| Compound | Symmetry | System | Theory | Remark | Result | expt. |
|---|---|---|---|---|---|---|
| TiPtS3Se | P3m1 | -0.8% biaxial strain in the (0001) plane | r2SCAN+D3(BJ) | - | lattice parameter a 3.495 Å; length of lattice vector c 11.19 Å; ρ_calc 5.868 g/cc; mean NN distance 2.424 Å; shortest Pt nearest-neighbour distance 2.385 Å; maximum first-shell bond length around platinum 2.465 Å | - |
| MgCdZnSe3 | #1 | - | HSE06 hybrid DFT | - | calculated band gap 2.45 eV | - |
| Mg2TeO5 | Cmcm | - | DFT (PBEsol) | - | average volume per atom 12.3 Å³/atom | - |
| HfCoZn | Cmcm | +1.5% uniaxial strain along [100] | HSE06 hybrid DFT | - | average volume per atom 15.0 Å³/atom | - |
| VPbO2 | #166 | uniaxial ε_[11-20] = +2%, ε⊥ = 0 | BEEF-vdW | - | magnetization M 0.45 Bohr magnetons per atom | - |
| SnCGeSi5 | #25 | - | HSE06 hybrid DFT | without LO-TO splitting | highest-frequency Γ mode without LO–TO splitting 690 cm-1 | - |
| ordered In0.2Al0.8P | #44 | - | HSE06 hybrid DFT | - | calculated band gap 2.10 eV | - |
| K2MgI4 | #139 | - | r2SCAN meta-GGA | - | formation energy from the elements -1.57 eV/atom | - |
| CsRbO | #216 | - | DFT (PBEsol) | - | hole effective mass mh* harmonically averaged over directions 2.344 m_0; Hill shear modulus 6.31 GPa; Young's modulus (Voigt–Reuss–Hill average) 17.54 GPa; C11 64.85 GPa; C12 7.24 GPa | - |
| La2Pd2Si | #71 | - | r2SCAN meta-GGA | - | direction-averaged Drude plasma frequency 2.658 eV; orientation-averaged ρλ product 32.67 10⁻¹⁶ Ω m² | - |
| Na2LiInBr2Cl4 | P1 | - | r2SCAN meta-GGA | - | average volume per atom 26.5 Å³/atom | - |
| orthorhombic BaSi2 | Pnma | +1.6% biaxial strain in the (010) plane | GW (G₀W₀@r2SCAN) | - | calculated minimum direct energy gap 1.618 eV | BaSi2 (Pnma): smallest direct gap = 1.39 eV (film, 500 nm, 295 K, direct absorption edge from photocurrent spectrum) |
| Ti4SnPN2 | #187 | - | vdW-DF3-opt1 | - | density of states within about 0.2 eV of the Fermi energy 0.529 states/eV per atom | - |
| MgBi2Te4 | #166 | +3.6% [0001]/[1-100] shear strain | rVV10 | - | lowest ω_opt(Γ) (< 0 if imaginary) 25.93 cm-1 | - |
| TaRu7 | #187 | - | DFT (PBEsol) | without LO-TO splitting | highest-frequency Γ mode without LO–TO splitting 267 cm-1 | - |
| Sc2BiS | #12 | - | r2SCAN meta-GGA | - | average volume per atom 21.9 Å³/atom | - |
| Li3Tl2Br5 | C2/m | - | HSE06 hybrid DFT | - | calculated minimum direct energy gap 4.263 eV | - |
| CoAuSn2 | #164 | - | DFT (PBEsol) | - | intrinsic resistivity at 300 K 10.6 uOhm cm | - |
| CrPdFe4 | #216 | - | DFT (PBEsol) | doubtful | C44 128.1 GPa; highest spin moment of any atom 2.277 μ_B; Voigt-Reuss-Hill Poisson ratio ν_VRH 0.242; longitudinal acoustic velocity (polycrystalline average) 6.113 km/s; polycrystalline transverse sound velocity 3.564 km/s; elastic Debye temperature θD 517.5 K | - |
| ordered Ga0.75Al0.25N | #121 | under uniaxial strain of -1.5% in the [001] direction | PBEsol on HSE06 bands+SOC | doubtful | directionally averaged hole mobility at 300 K 58.68 cm2/V·s; longitudinal hole mobility μh (along the stress, T = 300 K) 63.04 cm2/V·s; mean hole mobility transverse to the applied stress at 300 K 56.51 cm2/V·s | - |
| VNi2Zn | P4/mmm | - | vdW-DF-cx | - | density of states within about 0.2 eV of the Fermi energy 0.659 states/eV per atom; average Fermi velocity 3.718 10⁵ m/s | - |
| Pt4GaSn | #123 | - | WC | - | formation energy from the elements -0.38 eV/atom | - |
| Mg2CdZn3O6 | #156 | -1.6% (10-10) biaxial strain | r2SCAN meta-GGA | - | lowest ω_opt(Γ) (< 0 if imaginary) 66.97 cm-1; one-third of the trace of the high-frequency dielectric tensor 4.218; static refractive index n(0) averaged over directions 2.054 | - |
| ZrIr2Ga | P4/mmm | - | DFT (PBEsol) | doubtful | average Fermi velocity 5.790 10⁵ m/s | - |